* rhombohedral ordered K0.5Na0.5Ta0.5Nb0.5O3 in R3m, rhombohedral: optB86b-vdW (remark: doubtful: it includes the strain energy of another functional's geometry) E_form -2.74 eV per atom
* Ga6STe5, 2D sheet: PBE (remark: doubtful) CBM depth below vacuum 3.92 eV
* monoclinic Al3N8Sb2Y3 in Pm, monoclinic: PBEsol (remark: doubtful: it includes the strain energy of another functional's geometry) E_form -1.10 eV per atom
* monoclinic Al4O8Sn in C2/m, monoclinic, N_O (next to 4 Al), sublattice concentration 1/24: PBEsol total spin magnetic moment of the cell 1 Bohr magnetons, maximum spin magnetic moment on a single atom 0.439 Bohr magnetons
* trigonal CdMgTe3Zn in P3m1, trigonal, (11-20) surface plane, slab thickness = 9.1 Å: WC (remark: doubtful: it includes the strain energy of another functional's geometry) surface formation energy 0.31 J m⁻²
* α-MoSi2 in I4/mmm, (001) surface, 3.9 Å film: WC (remark: doubtful: it includes the strain energy of another functional's geometry) surface formation energy 2.48 J m⁻²
* hexagonal NaNbS2 in P6_3/mmc, hexagonal: PBE lattice constant a 3.418 Å, unit-cell parameter c 14.26 Å, ρ 4.145 g/cm³, nearest-neighbor distance averaged over all atoms 2.588 Å, shortest interatomic distance 2.511 Å; vs lab value: a = 3.366, c = 14.52 Å (diffraction)
* monoclinic ordered Sn0.75Ge0.25S2 in P2/m, monoclinic, 2D sheet, layer number N = 1: PBE+D3(BJ) harmonic average of the effective mass of holes over crystal directions 0.431 m_0
* orthorhombic NbSn6V5Y in Cmm2, orthorhombic: LDA DOS within ~0.4 eV of EF 0.661 states/eV per atom
* trigonal ordered MoSe1.5Te0.5 in P3m1, trigonal, neutral Vac_Mo (next to 3 Se and 3 Te), 24-atom supercell: rev-vdW-DF2 calculated electronic gap between occupied and empty levels 0.000 eV
* tetragonal AgCdSb3 in I4mm, tetragonal, 2D sheet, 2L: rVV10 DOS within ~0.2 eV of EF 0.474 states/eV per atom
* orthorhombic AlGa2Sb3 in C222_1, orthorhombic, (110) surface plane, slab thickness = 11.6 Å: PBEsol calculated lowest direct bandgap 0.542 eV
* cubic ordered Sc0.75Al0.25N in Pm-3m, cubic: revTPSS (remark: doubtful: it includes the strain energy of another functional's geometry) E_form -1.71 eV per atom
* ordered Ba0.5Sr0.5FI, 2D sheet: PBE+D3(BJ) ionization energy 6.76 eV
* monoclinic LuNbO4 (lutetium niobate) in P2/c, monoclinic: PBE me* 2.26 m_0
* monoclinic NbAs2 (niobium diarsenide) in C2/m, monoclinic, Si_As (6-fold site), dopant: Si, 4.17%: PBEsol calculated electronic gap between occupied and empty levels 0.000 eV
* zinc-blende InSb in F-43m, (110) surface, 4.7 Å film: PBE CBM depth below vacuum 3.77 eV; vs lab value: electron affinity 4.59 eV (single crystal, (110) face, photoelectric threshold minus gap)
* orthorhombic Fe2NiPt in Pmmm, orthorhombic, (110) surface plane, slab thickness = 4.2 Å: WC net spin moment 1.78 μB/atom
* A-type yttrium oxide in P-3m1, trigonal, (0001) surface plane, slab thickness = 5.9 Å: PBEsol surface formation energy 0.87 J m⁻²; vs lab value: Y2O3 (cubic, Ia-3): mean surface energy 1.66 J/m² (surface enthalpy)
* D023 zirconium trialuminide, neutral Vac_Al (site 3 of 3), 32-atom supercell: r2SCAN DOS within ~0.4 eV of EF 0.267 states/eV per atom
* tetragonal CrN3Ti2 in I4/mmm, tetragonal, (110) surface plane, slab thickness = 4.2 Å: PBE net spin moment 0.40 μB/atom
* 4H-Ge in P63/mmc, neutral Ge interstitial, 32-atom cell, from the pure elements: PBE (remark: doubtful) defect formation energy 2.52 eV
* β-NaFeO2-type magnesium silicon nitride: WC calculated maximum gap around the Fermi energy 4.087 eV, calculated electronic gap between occupied and empty levels 4.087 eV; vs lab value: band gap 5.6 eV (wurtzite-type superstructure, orthorhombic, powder, X-ray absorption and emission spectroscopy)
* trigonal ordered Sr0.5Ca0.5CuSb in P-3m1, trigonal: PBE lattice constant a 4.512 Å, unit-cell parameter c 8.558 Å
* GaSb (gallium antimonide), Ge_Ga, sublattice concentration 1/16: r²SCAN+rVV10 (remark: doubtful: it includes the strain energy of another functional's geometry) substitutional energy 1.26 eV
* Ru, (0001) film, about 8 Å thick: vdW-DF-cx DOS within ~0.2 eV of EF 1.206 states/eV per atom
* chalcopyrite silver aluminum sulfide: MACE-MPA-0 (machine-learned potential) atomic volume 21.8 Å3/atom; vs lab value: volume 20.80 Å³/atom (diffraction)
* rhombohedral AlH6La in R-3m, rhombohedral, (11-20) surface plane, slab thickness = 16.1 Å: PBEsol surface formation energy 0.55 J m⁻²
* orthorhombic HfO8Si2Sn in Cmm2, orthorhombic, neutral Vac_O (site 4 of 4), 24-atom supercell, referenced to the pure elements: MACE-MPA-0 (machine-learned potential) defect formation energy 5.69 eV
* monoclinic In2N5Sc2Y in C2/m, monoclinic, neutral Vac_N (next to 3 In, 1 Sc and 2 Y), 30-atom supercell: HSE06 calculated maximum gap around the Fermi energy 1.067 eV, calculated electronic gap between occupied and empty levels 0.081 eV, maximum spin magnetic moment on a single atom 0.060 Bohr magnetons
* TiTaC2 in R-3m, (11-20) surface, 7.7 Å film: PBEsol surface formation energy 3.84 J m⁻²
* tetragonal scheelite BiVO4 in I41/a, Cl substituting for O, 6.25% Cl: PBE0 calculated electronic gap between occupied and empty levels 3.305 eV, total spin magnetic moment of the cell 1 Bohr magnetons